{"compound": "CaAl3NO2F12", "space_group": "C2/m, No. 12", "method": "r2SCAN+rVV10", "magnetic moment [μB per atom]": 0.00}
{"compound": "ZnPtSc2", "space_group": "Fm-3m, No. 225", "method": "r2SCAN", "magnetic moment [μB per atom]": 0.00}
{"compound": "Ru2BaH6", "space_group": "Fd-3m, No. 227", "method": "r2SCAN", "magnetic moment [μB per atom]": 0.00}
{"compound": "Y6Ca2SbSe7", "space_group": "Fm-3m, No. 225", "method": "PBEsol", "magnetic moment [μB per atom]": 0.00}
{"compound": "TlSbTe2 (thallium antimony ditelluride)", "space_group": "R-3m, No. 166", "method": "rev-vdW-DF2", "magnetic moment [μB per atom]": 0.00}
{"compound": "Li3Pd2CuH9", "space_group": "P4/mmm", "method": "r2SCAN", "magnetic moment [μB per atom]": 0.00}
{"compound": "Na11Bi5O11", "space_group": "Cm", "method": "r2SCAN+rVV10", "magnetic moment [μB per atom]": 0.00}
{"compound": "AlHg4Tl2Cl9", "space_group": "P-1, No. 2", "method": "HSEsol", "magnetic moment [μB per atom]": 0.00}
{"compound": "Al4Ru3Ni", "space_group": "P4/mmm, No. 123", "method": "LDA", "magnetic moment [μB per atom]": 0.00}
{"compound": "Pd3Fe", "space_group": "R-3m, No. 166", "method": "r2SCAN", "magnetic moment [μB per atom]": 1.09, "observed": "Pd3Fe (Pm-3m): saturation moment per atom = 1.09 μB (experimental moment per formula unit)"}
{"compound": "MnGeN2", "space_group": "Pna21", "method": "r2SCAN", "magnetic moment [μB per atom]": 0.00}
{"compound": "Ti4BiAgBa2O12", "space_group": "Amm2, No. 38", "method": "r2SCAN", "magnetic moment [μB per atom]": 0.00}
{"compound": "B2 iron monosilicide", "method": "r2SCAN", "magnetic moment [μB per atom]": 0.00, "observed": "FeSi (phase not stated): saturation moment per atom = 0.1 μB (5 K, disordered alloy, per Fe atom, magnetisation measurements)"}
{"compound": "BiAc2O2", "space_group": "Cmcm, No. 63", "method": "r2SCAN+rVV10", "magnetic moment [μB per atom]": 0.00}
{"compound": "ZnCdCu4O8", "space_group": "I-4m2, No. 119", "method": "r2SCAN", "magnetic moment [μB per atom]": 0.00}
{"compound": "NbMg6O8", "space_group": "Cmmm, No. 65", "method": "r2SCAN", "magnetic moment [μB per atom]": 0.00}
{"compound": "GeSe (germanium(II) selenide)", "space_group": "Cmc21, No. 36", "method": "r2SCAN+D4", "magnetic moment [μB per atom]": 0.00}
{"compound": "LiZnInN2", "space_group": "P-4m2", "method": "HSE06", "magnetic moment [μB per atom]": 0.00}
{"compound": "CoGeTe", "space_group": "Pbca, No. 61", "method": "r2SCAN+rVV10", "magnetic moment [μB per atom]": 0.00}
{"compound": "AlLaBa3GeO8", "space_group": "P21/m, No. 11", "method": "r2SCAN", "magnetic moment [μB per atom]": 0.00}
{"compound": "FeW2B2", "space_group": "Immm, No. 71", "method": "r2SCAN", "remark": "the magnetic order is undecided", "magnetic moment [μB per atom]": 0.00}
{"compound": "In2ScCu6Lu3O12", "space_group": "P-31m, No. 162", "method": "r2SCAN+U", "magnetic moment [μB per atom]": 0.00}
{"compound": "Re6La4O19", "space_group": "I23, No. 197", "method": "r2SCAN", "magnetic moment [μB per atom]": 0.00}
{"compound": "DyCu2Si2", "space_group": "P-3m1", "method": "r2SCAN", "remark": "4f moments left out", "magnetic moment [μB per atom]": 0.00}